At the r2SCAN+SOC level, ordered Hf0.5Ti1.5N [P4mm] shows a mean atomic volume of 13.0 A^3/atom.
According to HSE06+D3, Sb2Se2Te [R-3m] (at 1 GPa) has a mean atomic volume of 27.8 A^3/atom. Experimentally, Sb2Se2Te (R3m) at ambient pressure has a volume of 28.79 Å³/atom (diffraction).
According to DFT (r2SCAN), Ga2F3 [C2/m] (at 4 GPa) has a mean atomic volume of 13.3 A^3/atom.
According to HSEsol, Nb6Sn2As [P-62m] has a mean atomic volume of 18.0 A^3/atom.
At the hybrid DFT (HSE06) level, NaLaNiCuAs2 [P-6m2] (-0.8% biaxial strain in the (0001) plane) shows a mean atomic volume of 20.2 A^3/atom.
At the HSE06+D3(BJ) level, C14H8ClNO2 [P212121] (at 4.5 GPa) (remark: doubtful: the cell isn't fully relaxed) shows a mean atomic volume of 8.6 A^3/atom. As measured, C14H8ClNO2 (P212121) at ambient pressure has a volume of 10.99 Å³/atom (294 K, diffraction).
According to DFT (PBEsol), Mg2Gd [Fd-3m] has a mean atomic volume of 25.7 A^3/atom. Experiment gives it a volume of 26.04 Å³/atom (diffraction).
According to PBEsol+D3, ZnBi2 [P-3m1] has a mean atomic volume of 25.9 A^3/atom.